rhombohedral Sr₄N₂BrI in R-3m, No. 166 by PBEsol → formation energy -1.34 eV/atom
lead iodide (PbI₂), two-dimensional structure, in-plane ε_xx = ε_yy = +0.5% by r2SCAN → electron effective mass 0.29 m_e
PdNiSn2 in P4mm by r2SCAN → lattice constant a 3.660 Å, lattice constant c 5.367 Å, density 9.299 g/cm³, mean distance to the nearest neighbour 2.635 Å, shortest distance from Ni to its first shell of neighbours 2.673 Å, longest distance from Ni to its first shell of neighbours 2.715 Å
SrHOI in C2/m by r2SCAN → shear modulus (Hill average) 8.95 GPa, Young's modulus (Hill average) 24.02 GPa, Poisson's ratio (Hill average) 0.341, longitudinal speed of sound in a polycrystal 3.046 km/s, transverse speed of sound in a polycrystal 1.495 km/s
rhombohedral Ga₇P₂Bi₂Sb₃ in R3m, No. 160 by PET-OMat-S (machine-learned potential) → volume 28.3 Å³/atom
tetragonal manganese boride (Mn₂B) in I4/mcm, No. 140, -1.5% (001) biaxial strain by r2SCAN → volume 8.4 Å³/atom [lab value: unstrained Mn2B (I4/mcm): volume = 9.29 Å³/atom (diffraction)]
trigonal Hf₂VSe₄Te₂ in P3m1, No. 156, at the lattice parameters of Mo₂VSe₄Te₂ by rev-vdW-DF2 → magnetic moment 0.11 μB/atom
Cu5Zn4In in P4/mmm, +1.6% uniaxial strain along [110] by r2SCAN (remark: doubtful) → energy relative to the unstrained cell 1.259 meV/atom
tetragonal lithium vanadium oxide (Li₃VO₄) in I4/mmm, No. 139, at the lattice parameters of Li₃NbO₄ by HSE06 → theoretical smallest direct gap 1.583 eV [lab value: unstrained Li3VO4 (Pmn21): optical gap = 3.87 eV (single crystal, UV-visible transmission edge)]
rhombohedral AlGa₄NP₄ in R3m, No. 160, (0001) in-plane biaxial strain of -4.5%, no out-of-plane cell relaxation by HSE06 → theoretical band gap 0.79 eV
Ni2Pd2Sn3 in Amm2, on the lattice of Ni2Cu2Sn3 by vdW-DF2 → theoretical band gap 0.00 eV
monoclinic CF₂OS in P2₁/c, No. 14, -0.75% (010) biaxial strain by rVV10 → volume 15.0 Å³/atom
tetragonal francium sodium lithium selenide (Fr₂NaLiSe₂) in P-4m2, No. 115 by r2SCAN → volume 32.8 Å³/atom
SrPdPO6 in P312 by r2SCAN+rVV10 → formation energy -1.80 eV/atom
tetragonal La₄GeTeSe₂ in I4/mmm, No. 139 by PBEsol → volume 29.3 Å³/atom
tetragonal titanium silver silicide (TiAgSi₂) in P4/nmm, No. 129, at the lattice parameters of HfAgSi₂ by LDA → density of states within about 0.2 eV of the Fermi level 0.564 states/eV per atom
MoSn2 in P6222 by r2SCAN → lattice constant a 5.516 Å, lattice constant c 14.26 Å, density 8.843 g/cm³, mean distance to the nearest neighbour 2.840 Å
tetragonal scandium silver copper fluoride (ScAgCu₂F₈) in I-4, No. 82, +1.2% (001) biaxial strain by PBEsol → magnetic moment 0.17 μB/atom
rhombohedral niobium tin platinum telluride (NbSnPtTe₆) in R3, No. 146, +2% (0001) biaxial strain by r2SCAN+rVV10 → strain normal to the (0001) plane -2.372 %
monoclinic C₂H₉N₄O₄As in Cc, No. 9, P = 1 GPa by r2SCAN+D3(BJ) (remark: without LO-TO splitting) → highest zone-center phonon 3558 cm-1
monoclinic Zn₂HgP₆F₆ in C2/m, No. 12 by vdW-DF-C09 → hole mass (harmonic mean over directions) 2.272 m_e, shear modulus (Hill average) 28.09 GPa, Young's modulus (Hill average) 72.29 GPa, Poisson's ratio (Hill average) 0.287
rhombohedral intermetallic TaTiCo₃Cu in R3m, No. 160, +2.4% [0001] uniaxial strain by HSE06 → theoretical band gap 0.00 eV
YRu3AlSn in P63/mmc, +3.6% biaxial strain in the (0001) plane by r2SCAN → strain normal to the (0001) plane -2.500 %
tetragonal intermetallic MgY₂Ag in P4/mmm, No. 123 by PET-OMat-S (machine-learned potential) (remark: without LO-TO splitting) → highest zone-center phonon 220 cm-1